First-principles data

We ran DFT-HSE06 on Sc₂AsSe(112̄0) surface [R3̄m] (5.7 Å film) and found that its computed bandgap energy is 0.00 eV. We ran DFT-PBEsol on Ag₇Cu₃(110) surface [P4mm] (6.0 Å film) and found that its computed bandgap energy is 0.00 eV. When RhCu₂In(100) surface [I4̄m2] (3.9 Å film) is calculated with DFT-PBEsol, the computed bandgap energy is 0.00 eV. When NiCuAl₂(110) surface [Fm3̄m] (10.3 Å film) is calculated with HISS, the computed bandgap energy is 0.00 eV. When Ti₂TaNbN₄(100) surface [I4/mmm] (4.3 Å film) is calculated with DFT-HSE06, the computed bandgap energy is 0.00 eV. When ZrNi₅Al₄(110) surface [P4/mmm] (4.1 Å film) is calculated with DFT (LDA), the computed bandgap energy is 0.00 eV. We ran DFT-HSE06 on Fe₂PtNi(112̄0) surface [R3̄m] (6.5 Å film) and found that its computed bandgap energy is 0.00 eV. When SrScAs(100) surface [P4/nmm] (14.9 Å film) is calculated with DFT-HSE06, the computed bandgap energy is 0.00 eV. When AuCu₂Zn [Pmm2] is calculated with HSE12s, the computed bandgap energy is 0.00 eV. When the (110) surface of CuGeNO [Pmc21] (8.4 Å film) is calculated with r²SCAN+D3(BJ), the computed bandgap energy is 0.00 eV. When YScZnIn [P4₂/mmc] is calculated with DFT-HSE06, the computed bandgap energy is 0.00 eV. When AgAu₃Cd₂O₈ [P1̄] is calculated with WC, the computed bandgap energy is 0.90 eV. When TiO₂-II is calculated with evGW0@r²SCAN, the computed bandgap energy is 4.44 eV. Experimentally, TiO2 (Pbcn) has a band gap of 3.18 eV (powder, nanostructure, valence-loss EELS and UV-VIS diffuse reflectance). We ran PBEsol+DMFT on Fe₄ZnGa(110) surface [C2/m] (3.5 Å film) and found that its computed bandgap energy is 0.00 eV. We ran DFT-HSE06 on MgCd₄S₅(112̄0) surface [R3m] (6.2 Å film) and found that its computed bandgap energy is 2.97 eV. When a (101) film of Sr2YCu3O6 (about 11 Å thick (on the ordered crystal's own axes), with Zn for the outermost Cu) is calculated with DFT-HSE06, the computed bandgap energy is 0.00 eV. When Mn₂FeAs(110) surface [F4̄3m] (10.0 Å film) is calculated with DFT (LDA) (remark: doubtful), the computed bandgap energy is 0.00 eV. We ran M11 on Sn₂PtS₂Se₄ [Cm] and found that its computed bandgap energy is 5.37 eV. When the (010) surface of YInSe3 [P21/m] (6.2 Å film) is calculated with GW (G0W0@PBE), the computed bandgap energy is 3.25 eV. We ran r²SCAN+SOC on Hf₃N₄(112̄0) surface [R3̄m] (8.5 Å film) and found that its computed bandgap energy is 1.16 eV. Experimentally, bulk Hf3N4 (cubic (c-Hf3N4), I-43d) has a band gap of 1.8 eV. We ran HISS on Zr₄In₂N [I4₁/amd] and found that its computed bandgap energy is 0.00 eV. We ran PBEsol+SOC on a (001) slab of HfAg (about 13 Å thick, with Zr for the outermost Hf) and found that its computed bandgap energy is 0.00 eV. When MnFe4PtNi4 [P4mm] is calculated with DFT-HSE06, the computed bandgap energy is 0.00 eV. When the (100) surface of Co2ZrGe2 [I4/mmm] (3.8 Å film) is calculated with DFT-HSE06, the computed bandgap energy is 0.00 eV. We ran rVV10 on the (010) surface of InAl4As3Sb2 [Cm] (8.4 Å film) and found that its computed bandgap energy is 1.03 eV. We ran mBEEF on the (100) surface of MgPtIn [I4mm] (13.9 Å film) and found that its computed bandgap energy is 0.00 eV. When BaAuSn₃(100) surface [I4mm] (7.5 Å film) is calculated with HSE12+SOC, the computed bandgap energy is 0.00 eV. We ran DFT-PBEsol on Ta₄Nb(001) surface [I4/m] (11.5 Å film) and found that its computed bandgap energy is 0.00 eV. We ran DFT-HSE06 on the (001) surface of Y3Te2Se [I4/mmm] (9.1 Å film) and found that its computed bandgap energy is 0.00 eV. We ran DFT-HSE06 on In₂AlP₃(110) surface [Cmc2₁] (8.0 Å film) and found that its computed bandgap energy is 2.53 eV. We ran HISS+SOC on Sr₄BiBr₅(010) surface [C2/m] (9.2 Å film) and found that its computed bandgap energy is 1.23 eV. When Na₂CaBr₄ [C2/m] is calculated with DFT-HSE06, the computed bandgap energy is 5.47 eV.